crystal; symmetry; case; theory; result; experiment
TiNbO4; I-4m2, No. 119; -; r2SCAN; "electron spin polarization in an energy window around E_F 79.22 %; highest spin moment of any atom 0.503 μB"; -
calcium plumbate; I4/mmm, No. 139; lattice fixed to that of Ca2ZrO4; GW (G0W0 from r2SCAN); theoretical electronic band gap 3.06 eV; unstrained Ca2PbO4 (orthorhombic, Pbam): band gap 2.94 eV (powder)
Nb3FeCu; Fmmm; -2.25% biaxial strain in the (001) plane; SCAN+rVV10; electronic DOS in a window of about ±0.2 eV centered on the Fermi energy 1.073 states/eV per atom; -
Mg2In3; R-3m, No. 166; -4.5% (11-20) biaxial strain, out-of-plane dimension fixed; GAM; theoretical electronic band gap 0.00 eV; -
rhombohedral bismuth selenide; R-3m, No. 166; uniaxial [11-20] strain of +0.5%; rev-vdW-DF2; atomic volume 29.0 A^3/atom; unstrained Bi2Se3 (R-3m): volume 28.38 Å³/atom (diffraction)
CoAu5; C2/m; -; PBEsol; E_form 0.13 eV per atom; -
Ga3Al2P4Sb; R3m, No. 160; -1.5% equibiaxial strain in (11-20); HSE06; theoretical electronic band gap 0.44 eV; -
L12 Pd3Au; -; -; WC; average Fermi velocity 2.844 10⁵ m/s; -
Ga2BN3; Imm2, No. 44; -; MACE-MPA-0 (machine-learned potential); atomic volume 9.4 A^3/atom; -
Mn2AlInN; P4/mmm, No. 123; -; SevenNet-l3i5 (machine-learned potential); E_form -0.17 eV per atom; -
NaInSe2; I-42d, No. 122; lattice fixed to that of NaInS2; PBEsol; theoretical electronic band gap 1.66 eV; -
Ca2CrO4; I4/mmm, No. 139; -; PBEsol; magnetic moment per atom 0.26 Bohr magnetons per atom; -